DFT results

Compound & Symmetry & Method & Result & experiment \\
\hline
schafarzikite (FeSb$_{2}$O$_{4}$) & - & PBE0 & spin magnetic moment of Fe 3.47 μB & ordered moment = 3.8 μB (for Fe, 4.2 K, neutron powder diffraction) \\
zinc-blende ZnSe & F$\bar{4}$3m, No. 216 & RPBE & stiffness matrix element C33 72.7 GPa; stiffness matrix element C44 35.0 GPa; stiffness matrix element C66 35.0 GPa & C44 = 39.2 GPa (zinc blende) \\